Q: What does LDA give for CaMg (space group Pm-3m, no. 221)?
A: The heat of formation is -0.1 eV per atom.

Task: estimate the PET-OMat-S (machine-learned potential) result for ZrNbC2 (space group P-6m2, no. 187).
Answer: heat of formation -0.1 eV per atom

Task: estimate the WC result for Mn5Ge3 (space group P63/mcm) (remark: doubtful: it includes the strain energy of another functional's geometry).
Answer: heat of formation -0.1 eV per atom

Q: What does PET-OMat-S (machine-learned potential) give for ordered Sn0.2Si0.8C (space group I-4m2, no. 119)?
A: The isotropic shear modulus μ (Hill approximation) is 151.4 GPa, the VRH-averaged elastic modulus E is 357.1 GPa, the single-crystal elastic constant C11 is 423.1 GPa, the single-crystal elastic constant C12 is 21.89 GPa, the single-crystal elastic constant C13 is 112.7 GPa and the single-crystal elastic constant C33 is 331.2 GPa.

Q: What does PBEsol+D3(BJ) give for ZnSiN2 (space group R3m, no. 160)?
A: The computed E_g is 0.8 eV.

Task: estimate the PBEsol result for cubic perovskite BaMoO3 (4 GPa).
Answer: computed E_g 0.0 eV

Task: estimate the PBEsol result for Ag3Bi (space group Pmm2, no. 25) (fixed Ag3Sb cell).
Answer: density of states N(E) averaged over approximately E_F ± 0.2 eV 0.263 states/eV per atom and Fermi-surface average of v_F 10.34 10⁵ m/s

Task: estimate the r²SCAN+rVV10 result for In3GaTe2Se2 (space group P3m1) (-3.6% biaxial strain in the (0001) plane).
Answer: E_strain 21.60 meV atom⁻¹ and direction-averaged in-plane stress σ_ip (positive for tension) -3.282 GPa

Task: estimate the GFN1-xTB (tight binding) result for Ti4CN3 (space group C2/m, no. 12) ([100] axis strained by +1.6%, remaining dimensions unchanged).
Answer: E_strain 3.141 meV atom⁻¹ and uniaxial stress (+ tensile, − compressive) 6.113 GPa

In the lab, NaAg2 (Fd-3m) at ambient pressure shows a volume of 20.72 Å³/atom (diffraction).
Q: What does PW91 give for NaAg2 (space group Fd-3m, no. 227) (2.5 GPa)?
A: The V/N is 20 Å^3/atom.

In experiments on TiO2 (tetragonal), the bulk modulus is 206 GPa (polycrystal, 293 K, isotropic average from single-crystal data).
Task: estimate the PBEsol result for TiO2 (space group Fd-3m, no. 227).
Answer: incompressibility 112 GPa

Experiment gives Ta2Si (I4/mcm) a formation enthalpy of -29.3 kcal/mol (298 K).
Q: What does PBEsol give for Ta2Si (space group I4/mcm, no. 140)?
A: The heat of formation is -0.6 eV per atom.